{"compound": "Pr2Zr2O7", "space_group": "Fd-3m", "method": "r²SCANh", "total (electronic + ionic) dielectric constant": 30.3}
{"compound": "Mg3Ir2In2", "space_group": "No. 166", "method": "the Boltzmann equation for a metal (on r²SCAN's electron-phonon coupling, with PBEsol's spin-orbit correction)", "electron mean free path λ at 300 K (r2SCAN, with any SOC correction) [nm]": 7.6, "ρph(300 K) [μΩ·cm]": 24.13, "r2SCAN square-wire resistivity ρ (w = 8 nm, T = 300 K, any SOC correction included) [μΩ·cm]": 30.8, "electron transport relaxation time τtr at 300 K (Drude model, r2SCAN, incl. any SOC correction) [fs]": 9.5, "resistivity anisotropy ρ_max/ρ_min (r2SCAN, with any spin-orbit correction)": 4.55, "r2SCAN electron-phonon resistivity at 300 K in the lowest-resistivity direction, including any SOC correction [μΩ·cm]": 17.85}
{"compound": "Zn3MnS4", "space_group": "No. 121", "method": "r²SCAN+rVV10", "compression modulus [GPa]": 76}
{"compound": "NaGd2Te3", "space_group": "C2/m", "system": "(131) surface", "method": "r2SCAN", "vacuum work function [eV]": 3.08}
{"compound": "Cu2ZrSe3", "space_group": "C2/m", "method": "HSE06", "magnetic moment [μB/atom]": 0.00}
{"compound": "CuBS2", "space_group": "No. 122", "system": "temperature: 600, carriers: holes, doping: 19", "method": "r²SCAN's bands with HSE06's correction to the gap (with spin-orbit coupling)", "calculated SOC-corrected band gap [eV]": 2.73, "experimental value": "CuBS2 (I-42d): band gap = 3.61 eV (powder, UV-Vis diffuse reflectance)"}
{"compound": "4H-BaSrMn2O6", "system": "(11-20) slab", "method": "r²SCAN+U", "γ_surf [J/m^2]": 1.20}
{"compound": "PbZrO4", "space_group": "I41/a", "method": "r²SCAN+rVV10", "V/N [Å³ per atom]": 12.1}